Calculated properties

When Sn2ZnMgO6 (R3) (+1% equibiaxial strain in (0001)) is calculated with DFT (PBEsol), the mean atomic volume is 11.5 Å^3/atom.
We ran r²SCAN+D3(BJ) on NaP2SbSe6 (C2) and found that its mean atomic volume is 26.5 Å^3/atom.
When In4PAs3 (R3m) (+1.2% uniaxial strain along [11-20]) is calculated with GFN1-xTB (tight binding), the mean atomic volume is 27.8 Å^3/atom.
In experiments on CuLaSTe (P21/c), the volume is 23.46 Å³/atom (153 K, diffraction). We ran PBE+D3 on CuLaSTe (P21/c) and found that its mean atomic volume is 23.4 Å^3/atom.
We ran SevenNet-l3i5 (machine-learned potential) on SnAg6Sb (Pmm2) and found that its mean atomic volume is 19.8 Å^3/atom.
Experimentally, Sb2Te3 (R-3m) has a volume of 31.24 Å³/atom (diffraction). When antimony telluride (Pnma) is calculated with PBE+D3(BJ), the mean atomic volume is 31.6 Å^3/atom.
When unstrained Ca4Sb2O (I4/mmm) is measured, the volume is 25.53 Å³/atom (diffraction). We ran DFT (PBE) on anti-K2NiF4-type Ca4Sb2O (-3% equibiaxial strain in (001)) and found that its mean atomic volume is 24.9 Å^3/atom.
We ran PET-OMat-S (machine-learned potential) on PtSiC (F-43m) and found that its mean atomic volume is 13.7 Å^3/atom.
When ordered Ta0.75Nb0.25Ni2 (P3m1) is calculated with PET-OMat-S (machine-learned potential), the mean atomic volume is 12.9 Å^3/atom.
When Ga2O3 (C2/m) is measured, the volume is 10.44 Å³/atom (273 K, diffraction). We ran DFT (PBE) on gallium oxide (R-3) and found that its mean atomic volume is 10.6 Å^3/atom.
When MoReO6 (P6/mmm) (+1% equibiaxial strain in (10-10)) is calculated with PET-MAD-S 1.6 (machine-learned potential), the mean atomic volume is 14.9 Å^3/atom.
When Hf2TiSnS8 (Cm) (-3% biaxial strain in the (100) plane) is calculated with MACE-MPA-0+D3(BJ) (machine-learned potential), the mean atomic volume is 20.3 Å^3/atom.
In the lab, TiO2 (P42/mnm) shows a volume of 10.39 Å³/atom (diffraction). When titanium dioxide (P3221) is calculated with r2SCAN meta-GGA, the mean atomic volume is 19.8 Å^3/atom.
When ZrSiO4 (I41/amd) is measured, the volume is 10.86 Å³/atom (diffraction). We ran SevenNet-l3i5 (machine-learned potential) on zirconium silicate (P-3m1) and found that its mean atomic volume is 23.0 Å^3/atom.
When TaSiC2 (P63mc) (+2.4% equibiaxial strain in (0001)) is calculated with DFT (PBEsol), the mean atomic volume is 12.6 Å^3/atom.
We ran DFT (PBEsol) on Fe2CrHf (P4/mmm) (-3.6% axial strain in the [001] direction) and found that its mean atomic volume is 12.5 Å^3/atom.
We ran DFT (PBEsol) on Ga4Mo (Immm) (pressure: 8 GPa) and found that its mean atomic volume is 15.8 Å^3/atom.
In the lab, Pt (Fm-3m) shows a volume of 15.09 Å³/atom (diffraction). When hexagonal close-packed platinum is calculated with DFT (PBEsol), the mean atomic volume is 15.1 Å^3/atom.
When GeTe (Fm-3m) is measured, the volume is 27.16 Å³/atom (diffraction). We ran r²SCAN+rVV10 on germanium telluride (F-43m) and found that its mean atomic volume is 37.1 Å^3/atom.
We ran DFT (PBE) on NiCo2Ru3 (P-3m1) and found that its mean atomic volume is 12.5 Å^3/atom.
When Sn2PbBaO6 (P4/mmm) (P4/mmm ordering, 33% unlike pairs) is calculated with PET-OMat-S (machine-learned potential), the mean atomic volume is 14.4 Å^3/atom.
When WNbCo6 (P-6m2) (at 20 GPa) is calculated with DFT (PBE), the mean atomic volume is 11.0 Å^3/atom.
We ran PET-MAD-S 1.6 (machine-learned potential) on SiGe2N4 (P21/m) and found that its mean atomic volume is 11.6 Å^3/atom.
When TaNbO5 (I4mm) is calculated with DFT (PBE), the mean atomic volume is 19.2 Å^3/atom.